Calculated properties

PET-OMat-S (machine-learned potential) run on In4GaAsP4 (Imm2) (remark: without LO-TO splitting) finished: top zone-centre optical mode = 327 cm^-1
r2SCAN run on Ga2Se2Te (I41md), ε = +1% along [001], all other strain components zero finished: energy relative to the unstrained structure = 0.402 meV per atom, longitudinal stress in uniaxial tension (+) or compression (−) = 0.438 GPa
PET-OMat-S (machine-learned potential) run on NbV3Pd8 (C2/m) finished: lowest Γ-point phonon frequency excluding acoustic modes (imaginary reported as negative) = 98.38 cm^-1
HSE06 run on Na2AcYTe4 (P2/m) finished: hole effective mass (harmonic mean over directions) = 0.467 m₀
WC run on zinc blende aluminum monophosphide (F-43m) finished: computed lowest direct bandgap = 3.099 eV [measured: smallest direct gap 3.62 eV (experimental value from Madelung's handbook)]
PBEsol run on BeZnS2 (Pmn21) finished: cell volume per atom = 16.5 A^3/atom
HSE06 run on AgCuBr6 (P312) finished: computed bandgap = 0.00 eV
PBEsol run on Cs2AuI (R3m) finished: computed bandgap = 2.84 eV
rSCAN run on Sn2Ge5C (Cmm2), ε_biax = +1.6% in the (100) plane finished: density of states within about 0.2 eV of the Fermi energy = 0.120 states/eV per atom
r2SCAN run on Al4SiC4 (P63mc), +3% uniaxial strain along [1-100], other dimensions held finished: computed bandgap = 1.29 eV [measured: unstrained Al4SiC4 (hexagonal, P63mc): band gap 2.4 eV (single crystal, UV-Vis-NIR transmittance)]
PBEsol run on Sr2ScAuO6 (Fm-3m) finished: isotropic Poisson ratio (VRH) = 0.268, longitudinal wave velocity of the polycrystalline aggregate = 6.377 km s⁻¹, speed of sound (shear waves, polycrystal) = 3.591 km s⁻¹, Debye temperature derived from elastic moduli = 509.1 K
PBEsol run on Mg4CdSSe4 (Imm2) finished: zero-frequency electronic refractive index (directional average) = 2.237
PBEsol run on barium hexafluorostannate (BaSnF6) (Fm-3m), ε_biax = -0.8% in the (001) plane finished: static dielectric constant κ = 4.9
rVV10 run on HfTi3N4Br4 (Pm) finished: ΔHf = -1.58 eV/atom
PET-OMat-S (machine-learned potential) run on RbKO (F-43m) finished: cell volume per atom = 24.9 A^3/atom
PBEsol run on Pt4P3N5 (R3) finished: ΔHf = -0.12 eV/atom
r2SCAN run on chromium diphosphide (CrP2) (P-6m2) (remark: without LO-TO splitting) finished: top zone-centre optical mode = 531 cm^-1
r2SCAN run on Ga3AlPBi3 (Pmm2) finished: computed bandgap = 0.00 eV
SOGGA run on BaFe2C2 (I4/mmm), +3% biaxial strain in the (001) plane finished: lowest Γ-point phonon frequency excluding acoustic modes (imaginary reported as negative) = 91.07 cm^-1
RPA@r2SCAN run on ZnSn2 (Fm-3m) finished: ΔHf = 0.13 eV/atom
LDA run on Ag4TeSe (P21) (remark: doubtful: it includes the strain energy of another functional's geometry) finished: ΔHf = 0.03 eV/atom
SCAN+rVV10 run on In3GaN4 (P-43m) finished: cell volume per atom = 14.3 A^3/atom
rVV10 run on PCl3 (P63) finished: lowest Γ-point phonon frequency excluding acoustic modes (imaginary reported as negative) = 51.40 cm^-1
mTASK run on CaHfN2 (I-42d) finished: electron band mass = 1.31 m₀